Calculations on Ga3Nb5 [I4/mcm, No. 140] with revTPSS yield a formation energy of -0.4 eV atom⁻¹. When it is measured, the formation enthalpy is -212 kJ/mol (give or take 0.018, by direct synthesis calorimetry).
Calculations on a (100) slab of Ge2Nb3 [P4/mbm, No. 127] with GGA-PBEsol yield a specific surface energy of 2.1 J m⁻².
Calculations on Hf3ScSi4 [Pm, No. 6] with r²SCAN yield a crystal density of 8.40 g/cm^3, an energy relative to competing phases of 12 meV per atom, a cohesive energy Ec of 6.10 eV atom⁻¹ and a total DOS at the Fermi energy of 0.41 per eV per atom.
Calculations on SrGaH5 [Pnma] with G₀W₀@r2SCAN yield a computed G₀W₀ gap of 5.77 eV.
With r²SCAN, we obtain for a neutral Mn vacancy in Mn24Al5 [I-43m] (Mn-rich) a formation enthalpy of 0.1 eV.
With derived from HSE06+D3, and from the study of doping limits (r2SCAN, against HSE06's band edges), we obtain for chalcopyrite AgAlS2 [I-42d] an energy difference between the n-type and p-type doping limits of 2.19 eV.
Calculations on famatinite Cu3S4Sb with r2SCAN0 yield a computed band gap of 1.7 eV. Experiment gives it a band gap of 0.74 eV (famatinite, 298 K).
Calculations on C2GaTa4 [Cmcm, No. 63] with r²SCAN yield a volume of 14 A^3/atom.
Calculations on Mn3O8Pt [R-3m, No. 166] with r2SCAN+U+rVV10 (remark: the magnetic order is undecided) yield a magnetic moment per atom of 0.8 μB per atom.
Calculations on hexagonal GeSb4Te7 with HSE yield a computed band gap of 0.4 eV. When GeSb4Te7 (amorphous) is measured, the optical gap is 0.5 eV (film, optical transmission).
With HSE06+D3, we obtain for Hg4MgTe5 [I-4m2, No. 119] a computed band gap of 0.6 eV.
With r²SCAN, we obtain for Cr3InMg2S8 [R-3m, No. 166] a formation energy of -1.2 eV atom⁻¹.
With r2SCAN+DMFT at 900 K, paramagnetic, we obtain for inverse trirutile O6V2W (double counting: following, kelvin: 900) a largest long-lived local moment of the paramagnet along a single axis from dynamical mean-field theory of 1.90 μB.
Calculations on B2Ni13Y3 [P6/mmm, No. 191] with r²SCAN (remark: the magnetic order is undecided) yield a maximum local moment m_max of 0.49 μB, a volume magnetization μ0M of 0.00 T, a spin polarization ratio at the Fermi energy (absolute value) of 0.00 % and an energy advantage of parallel spin alignment over the best alternative arrangement of -2 meV per magnetic atom. Experiment gives B2Ni13Y3 (phase not stated) a saturation moment per atom of 0.0139 μB (5 K, in 5 T, weak ferromagnetism).
Calculations on Hg3Mo2O9 [P21/m, No. 11] with HSE yield a formation energy of -1.2 eV atom⁻¹.
Calculations on a (011) slab of Er5Pd2Sc2Te2 [Imm2, No. 44] with r²SCAN yield a specific surface energy of 0.8 J m⁻².